First-principles data

## Pd₃Gd (Pm3̄m, cubic)
r2SCAN results
modulus of elasticity in shear: 57 GPa
elastic modulus: 150 GPa

## BeAg₂SiS₄ (I4̄, tetragonal)
DD-r2SCANH with spin-orbit coupling results
computed bandgap energy: 3.85 eV

## Cu₄Pr₂CaP₄ (P3̄m1, trigonal)
r2SCAN results
remark: 4f moments left out
net magnetic moment μ: 0.00 μB/atom

## InScN₂ (Pmc2₁, orthorhombic)
HSE06 results
κ_L along the highest-κ_L direction (BTE, HSE06, 300 K): 59.29 W m-1 K-1
increase in lattice thermal conductivity on isotopic purification at 300 K (HSE06): 0.42 %

## V₂O₃ (Ibca, orthorhombic)
Meep, on r2SCAN+U with the gap of HSE06 results
wire-grid polarizer extinction ratio at 365 nm: 3.8 dB
wire-grid transmittance T at λ = 365 nm: 86 %

## Mn₅MgO₈ (I4̄m2, tetragonal)
Boltzmann equation in r2SCAN+U results
relative contribution of phonon coherences to the lattice thermal conductivity at 300 K (BTE, r2SCAN+U): 3.75 %
mode-averaged phonon linewidth normalized by frequency at 300 K in r2SCAN with a Hubbard U correction: 1.3 %

## Ta3C2O (C2/m)
r2SCAN results
transport spin polarisation P_t (negative for minority spin): 0.00 %
lowest plasma frequency ω_p along any direction: 2.93 eV
ħω_p (largest principal component): 5.85 eV
ρλ figure of merit: 14.2 10⁻¹⁶ Ω m²
resistivity times electron mean free path along the axis where the product is smallest: 9.6 10⁻¹⁶ Ω m²
resistivity × electron MFP, worst axis: 30.0 10⁻¹⁶ Ω m²

## LaRhI (P-3m1)
r2SCAN results
E_form: -1.24 eV atom⁻¹

## Mn3Fe3Ga2 (Pmmm), (100) surface
r2SCAN results
specific surface energy: 1.86 J/m²

## cubic AlSb
r2SCAN results
ρ_calc: 4.19 g/cc
energy above the convex hull of competing phases: -266 meV/atom
cohesion energy: 3.33 eV atom⁻¹
experimental value: density = 4.18 g/cm³ (solid at its melting point), cohesive energy = 3.6 eV per atom

## tetradymite (Bi₂Te₂S) (R3̄m, rhombohedral)
vdW-DF-cx results
net magnetic moment μ: 0.00 μB/atom

## Sc₂SeS₂ (Immm, orthorhombic)
r2SCAN results
lattice thermal conductivity along the most conductive direction at 300 K (BTE, r2SCAN): 12.85 W m-1 K-1

## Be₂MgTe₃ (Cc, monoclinic)
r2SCAN+rVV10 results
ρ_calc: 4.57 g/cc
energy above the convex hull of competing phases: 45 meV/atom
cohesion energy: 3.46 eV atom⁻¹

## AlFe₃Er₂ (R3̄m, rhombohedral), (101̄1) surface
r2SCAN results
E_vac − E_F: 2.78 eV

## SnIn₂ZnP₄ (I4̄2m, tetragonal)
HSE06 with spin-orbit coupling where it matters, over all directions results
CBM effective mass: 0.11 m_0

## MnKF₄ (P4/mmm, tetragonal)
HSE06 results
highest magnetic moment on any atom: 3.25 Bohr magnetons
net magnetization: 0.00 T
lowest energy among non-FM spin configurations, referenced to FM: -15 meV per magnetic atom
experimental value: MnKF4 (P21/c): ordered moment = 2.83 μB (for Mn, 1.5 K, neutron powder diffraction)